Simulation summary

Compound, Symmetry, Functional, Result, measured
wurtzite GaN, No. 186, DFT (PBEsol), elastic constant C33 380.8 GPa; elastic constant C44 91.19 GPa; Poisson's ratio (Hill) 0.266; empirically estimated Vickers hardness 16.15 GPa; aggregate compressional wave velocity V_P 7.404 km s⁻¹; v_t (polycrystal) 4.183 km s⁻¹, "C33 398 GPa (wurtzite, single crystal, bulk), C44 103 GPa (wurtzite), Poisson's ratio 0.18 (single crystal, 298 K), Vickers hardness 12 GPa (295 K), longitudinal speed of sound 7.8 km/s (from the single-crystal elastic constants), transverse speed of sound 4.444 km/s (single crystal, average of measured single-crystal elastic constants)"
ThAs2, P4/nmm, DFT (PBEsol), elastic constant C33 132.2 GPa; elastic constant C44 33.03 GPa; Poisson's ratio (Hill) 0.303; aggregate compressional wave velocity V_P 4.215 km s⁻¹; v_t (polycrystal) 2.239 km s⁻¹; Θ_D (elastic) 260.8 K, -